Compound; Space group; Method; Bulk modulus B_0 [GPa]; experiment
Ca2TiVN4; P21/m; r2SCAN; 136; -
Ba₄TiIr₂O₁₂; R-3m, rhombohedral; r2SCAN; 119; -
MgTi3O6; R3; r2SCAN; 206; -
TaFe₃; P4/mmm, tetragonal; r2SCAN; 186; -
CoNi; P-6m2, hexagonal; PBEsol; 238; -
Fe₆InRh₅O₁₈; P3, trigonal; r²SCAN+U; 222; -
HfPtGe; Pnma, orthorhombic; r²SCAN+D4; 194; -
FeGaO₃; Cm, monoclinic; r²SCAN+U; 172; FeGaO3 (R3c): bulk modulus = 223 GPa (powder, synchrotron X-ray diffraction in a diamond anvil cell)